Calculated properties

Task: estimate the LDA result for the (001) facet of lead diiodide (No. 136) (11.8 Å thick film).
Answer: electron affinity (EA) 4.26 eV

Q: What does r²SCAN give for the (001) surface of rock-salt ScN (Fm-3m) (6.7 Å film)?
A: The electron affinity (EA) is 3.08 eV.

Task: estimate the GGA-PBEsol result for the (10-10) surface of wurtzite GaN (P63mc) (13.8 Å film).
Answer: electron affinity (EA) 4.12 eV
When it is measured, the electron affinity is 4.06 eV ((10-10) face, scanning tunnelling spectroscopy in vacuum).

Task: estimate the LDA result for an atomically thin sheet of alpha-germanium monoselenide (3 ML).
Answer: electron affinity (EA) 3.91 eV
Experimentally, GeSe (Pnma) has an electron affinity of 4.27 eV (ionisation energy less the band gap).

Task: estimate the GGA-PBEsol result for the (010) facet of AlGa5P6 (No. 8) (11.7 Å thick film).
Answer: electron affinity (EA) 4.18 eV

Task: estimate the GGA-PBEsol result for an atomically thin sheet of SnGe3C4.
Answer: electron affinity (EA) 2.76 eV

Task: estimate the GGA-PBEsol result for the (11-20) facet of calcium nitride chloride (No. 164) (7.2 Å thick film).
Answer: electron affinity (EA) 0.80 eV

Q: What does GGA-PBE give for the (110) facet of Mg4ZnO5 (No. 12) (8.5 Å thick film)?
A: The electron affinity (EA) is 3.33 eV.

Task: estimate the r²SCAN result for the (010) facet of In2AlAsSb2 (No. 44) (19.8 Å thick film).
Answer: electron affinity (EA) 4.10 eV

Task: estimate the GGA-PBE result for the (11-20) facet of aluminium oxide (No. 148) (9.6 Å thick film).
Answer: electron affinity (EA) 3.54 eV
Measurements on Al2O3 (phase not stated) find an electron affinity of 1.92 eV.

Task: estimate the LDA result for an atomically thin sheet of Sb4SeTe5 (No. 12) (2 ML).
Answer: electron affinity (EA) 4.77 eV

Q: What does GGA-PBEsol give for the (010) facet of β-cesium trichlorochromate(II) (7.1 Å thick film) (remark: not the ground state)?
A: The electron affinity (EA) is 3.37 eV.